Computed values

crystal & space group & case & method & remark & result & measured \\
\hline
tetragonal HfMnPt$_{2}$ & P4/mmm & - & LDA (VWN) & - & density of electronic states g(E) within roughly 0.2 eV on either side of the Fermi level 0.590 states/eV per atom; mean Fermi speed 3.833 10⁵ m/s; spin polarisation in the vicinity of the Fermi level -69.71 %; highest spin moment of any atom 2.843 μB & - \\
orthorhombic InGa$_{3}$PBi$_{3}$ & Pmm2 & - & r²SCAN & - & volume 30.1 A^3/atom & - \\
triclinic C$_{2}$H$_{6}$N$_{10}$O$_{2}$ & P$\bar{1}$ & +1% (001) biaxial strain & rVV10 & - & volume 8.9 A^3/atom & unstrained C2H6N10O2 (P-1): volume = 8.77 Å³/atom (298 K, diffraction) \\
triclinic MnTe$_{5}$F & P$\bar{1}$ & - & rev-vdW-DF2 & - & volume 27.2 A^3/atom & - \\
trigonal Ba$_{3}$MgTa$_{2}$Se$_{9}$ & P$\bar{3}$m1 & - & MACE-MPA-0 (machine-learned potential) & - & volume 27.5 A^3/atom & - \\
tetragonal ZrGaNi$_{6}$ & P4/mmm & - & PBEsol & - & second-order elastic constant C$_{33}$ 269.6 GPa; second-order elastic constant C$_{44}$ 116.7 GPa; VRH Poisson's ratio 0.325; v$_{L}$ (polycrystal) 5.790 km s⁻¹; transverse sound velocity v$_{t}$ of the polycrystalline aggregate 2.948 km s⁻¹; Debye temperature from elastic wave velocities 432.0 K & - \\
eta-AuSn$_{4}$ & Ccce & +2% axial strain in the [010] direction & PBEsol & - & density of electronic states g(E) within roughly 0.2 eV on either side of the Fermi level 0.435 states/eV per atom; σ$_{uniaxial}$ (tensile > 0) 0.872 GPa & - \\
monoclinic AuCuSnTe$_{3}$ & P2$_{1}$/m & - & PBEsol & - & volume 25.2 A^3/atom & - \\
monoclinic BeCuGaSe$_{3}$ & Cc & - & PBEsol & - & volume 19.9 A^3/atom & - \\
tetragonal Y$_{2}$AsBi & P4/mmm & - & HSE06 & doubtful: it includes the strain energy of another functional's geometry & E$_{form}$ -1.39 eV/atom & - \\
rhombohedral BeCd$_{6}$Te$_{7}$ & R3 & - & r²SCAN & - & electron band mass 0.11 m0 & - \\
tetragonal Na$_{3}$Mg$_{4}$Y & P4/mmm & - & WC & - & density of electronic states g(E) within roughly 0.2 eV on either side of the Fermi level 0.689 states/eV per atom & - \\
tetragonal PdPt$_{4}$Ni$_{3}$ & I4/mmm & - & MACE-MPA-0 (machine-learned potential) & - & volume 14.0 A^3/atom & - \\
orthorhombic Rh$_{5}$Al$_{3}$ & Cmmm & -0.5% (001) biaxial strain & AM05 & - & density of electronic states g(E) within roughly 0.2 eV on either side of the Fermi level 0.682 states/eV per atom & - \\
C10H4O2S4 & P-1 & - & r2SCAN+rVV10 & - & computed E$_{g}$^dir 1.088 eV & - \\
orthorhombic InPSTe$_{2}$ & Imm2 & under an applied pressure of 1 GPa & HSE06 & doubtful & density of electronic states g(E) within roughly 0.2 eV on either side of the Fermi level 0.244 states/eV per atom & - \\